Simulation summary

Crystal & Space group & Case & experiment & Functional & Remark & Result \\
\hline
AgBi3O4Br2 & Amm2 & (110) surface, 7.8 Å film & - & HSE06 & doubtful: it includes the strain energy of another functional's geometry & surface energy 0.5 J/m² \\
monoclinic MnCrAl$_2$B$_2$ & C2/m & - & - & PET-OMat-S (machine-learned potential) & - & highest zone-center phonon frequency of the computed cell 922.3 cm^-1; mixing energy relative to MnAlB and CrAlB in the Cmmm structure -6.376 meV per atom \\
(010) monoclinic Sc$_6$Sb$_5$Se surface & C2/m & 6.1 Å film & - & r2SCAN & - & surface energy 1.2 J/m² \\
Li2SnF6 & P42/mnm & - & - & PET-OMat-S+D3(BJ) (machine-learned potential) & - & V/N 11 A^3/atom \\
monoclinic W$_2$Mo$_3$S$_6$Se$_4$ & Cm & neutral $\mathrm{V_{W}}$ defect (next to 3 S and 3 Se), 30-atom cell & - & HISS & doubtful & net magnetic moment of the simulation cell (spin only) 0.000 μ_B \\
trigonal URuGa & P31m & neutral $\mathrm{V_{Ru}}$ defect (next to 3 Ga and 6 U), 27-atom cell & - & PBEsol & doubtful & net magnetic moment of the simulation cell (spin only) 0.505 μ_B \\
monoclinic TlCr$_5$S$_8$ & C2/m & neutral $\mathrm{V_{S}}$ defect (site 3 of 4), 28-atom cell, from the pure elements & - & r2SCAN+rVV10 & not the ground state; doubtful: it includes the strain energy of another functional's geometry & energy of formation 3.1 eV \\
SrRu2GeAs & I4mm & (100) surface, 8.5 Å film & - & r2SCAN+rVV10 & - & work function Φ 4.0 eV \\
(101) tetragonal IrRh$_2$Al$_3$ surface & P4/mmm & 11.3 Å film & - & HSE12 & - & work function Φ 3.9 eV \\
orthorhombic Ga$_3$N$_2$P & Cmc2$_1$ & - & - & MACE-MPA-0 (machine-learned potential) & - & V/N 14 A^3/atom \\
YSc5P6 & C2/m & - & - & PBEsol & - & calculated energy gap 0.0 eV \\
monoclinic Te$_3$P$_4$ & C2/m & - & - & r2SCAN+D3(BJ) & - & calculated energy gap 0.0 eV \\
hexagonal V$_4$AuAlC$_2$ & P-6m2 & neutral $\mathrm{Vac_{C}}$ defect, 32-atom cell & - & r2SCAN & - & average displacement of first-nearest-neighbor atoms away from the defect site -0.027 Å; largest atomic shift in the host crystal 0.064 Å \\
TlIn4I5 & R-3m & neutral In vacancy (site 1 of 2), 30-atom cell, from the pure elements & - & HSE06 & doubtful: it includes the strain energy of another functional's geometry & energy of formation 0.9 eV \\
ScMoO2 & R-3m & - & - & PBEsol & without LO-TO splitting & top zone-centre optical mode 643 cm^-1 \\
TiTcPtAl & F-43m & - & - & r2SCAN & - & lattice parameter a 6.129 Å \\
cubic Ca$_3$PBr$_3$ & Pm-3m & - & - & PBEsol & - & electron band mass 0.39 m_e \\
(100) tetragonal MnPdNiGa surface & I-4m2 & 9.5 Å film & - & r2SCAN+rVV10 & - & work function Φ 4.4 eV \\
Cu3Nb2O8 & P-1 & Ti substituting for Nb, 1 in 4 & - & HISS & not the ground state & calculated E$_{gap}$ (HOMO-LUMO) 2.088 eV; net magnetic moment of the simulation cell (spin only) 5 μ_B; largest atomic spin magnetic moment 0.796 μ_B \\
(11-20) rhombohedral Sc$_4$PtNi$_2$Au surface & R-3m & 6.8 Å film & - & PBEsol & - & electronic density of states near the Fermi level (within about 0.2 eV) 0.653 states/eV per atom \\
tetragonal PtCu$_3$ & I4/mmm & - & PtCu3 (Pm-3m): formation enthalpy -43.19 kJ/mol (powder, direct synthesis calorimetry) & MACE-MPA-0 (machine-learned potential) & - & formation energy per atom -0.1 eV atom⁻¹ \\
In2MnTeO8 & Cmmm & Tl substituting for In, 12.5% Tl & - & PBEsol & - & net magnetic moment of the simulation cell (spin only) 12 μ_B; largest atomic spin magnetic moment 2.503 μ_B \\
tetragonal Zr$_4$CoAg & P4/mcc & - & - & MACE-MPA-0 (machine-learned potential) & - & V/N 20 A^3/atom \\
tetragonal ordered FeS$_{0.5}$Se$_{0.5}$ & P4mm & - & - & r2SCAN+rVV10 & doubtful & lattice parameter a 3.599 Å; lattice parameter c 5.222 Å \\
trigonal Cu$_2$Al$_3$ & P-3m1 & - & - & optB86b-vdW & - & electronic density of states near the Fermi level (within about 0.4 eV) 0.265 states/eV per atom \\
Ir7Co & Fm-3m & Cu substituting for Co, 1 in 4 & - & MACE-MPA-0 (machine-learned potential) & - & energy of substitution 0.4 eV \\
rhombohedral ZrNb$_2$N$_3$ & R32 & neutral $\mathrm{Nb_{Zr}}$ defect, 48-atom cell, from the pure elements & - & HSE06 & doubtful: it includes the strain energy of another functional's geometry & energy of formation 1.0 eV \\
Y3PtZn3Si2 & P-62m & (10-10) surface, 17.6 Å film & - & HSE06 & - & calculated energy gap 0.0 eV \\
(101) tetragonal NaTlO$_2$ surface & I4$_1$/amd & 8.5 Å film & - & PBEsol & - & IP 4.8 eV \\
orthorhombic TlInCuCl$_2$Br$_2$ & Cmcm & - & - & PBEsol & doubtful: the cell and its end members may not have kept one structure & mixing energy relative to Tl$_2$CuCl$_2$Br$_2$ and In$_2$CuCl$_2$Br$_2$ in the I4/mmm structure -2.385 meV per atom \\
tetragonal HfTaSe & P4/nmm & - & - & r2SCAN+D3(BJ) & - & lattice parameter a 3.486 Å; lattice parameter c 9.733 Å; crystallographic density D$_x$ 12.31 g/cm^3; average nearest-neighbor distance 2.739 Å; mean interatomic distance between selenium and its 5 nearest neighbouring atoms 2.720 Å \\
monoclinic Co$_2$PdNi$_6$ & C2/m & - & - & PBEsol & - & total magnetic moment per atom 0.9 μ_B/atom \\